| crystal | space group | case | experiment | method | ionization potential [eV] |
|---|---|---|---|---|---|
| wurtzite MgSe(10-10) | #186 | terminated by MgSe over MgSe, from the bulk band edges | - | r2SCAN+rVV10 | 6.6 |
| K4Ti3S14(10-1) | #15 | terminated by S over K, from the bulk band edges | - | HSE06 | 5.2 |
| Mo3Se4S2 | P3m1 | (0001) surface, ending in Se over Mo, Se, Se, Mo, Se and S, from the bulk band edges | - | HSE06 | 5.5 |
| RbAg3Te2(111) | #12 | terminated by Ag over Te, from the bulk band edges | - | r2SCAN+rVV10 | 4.3 |
| SrMn2Sb2(10-12) | #164 | terminated by Sb over Mn, from the bulk band edges | - | r2SCAN+rVV10 | 4.0 |
| Al2Te2Se(010) | #44 | terminated by AlTe over Se, from the bulk band edges | - | HSE06 | 6.4 |
| AgV3O8(10-1) | #11 | terminated by half a layer of Ag over O, from the bulk band edges | - | HSE06 | 6.8 |
| MgCN2(10-10) | #194 | terminated by CN2 over 2 Mg, from the bulk band edges | - | r2SCAN | 6.5 |
| Ag2MgGeS4(110) | #31 | terminated by Mg over S, from the bulk band edges | - | r2SCAN | 5.6 |
| Cu3GaAl2Se6(11-2) | #5 | terminated by 3 Se over Ga2Al, 3 Se and 3 Al, from the bulk band edges | - | HSE06 | 5.9 |
| CaZn2P2(10-11) | #164 | terminated by Zn over P, from the bulk band edges | CaZn2P2 (P-3m1): ionisation energy = 5 eV (powder, photoelectron yield spectroscopy) | HSE06 | 4.1 |
| CuHgSCl(010) | #51 | terminated by CuCl over HgS, from the bulk band edges | - | r2SCAN+rVV10 | 5.7 |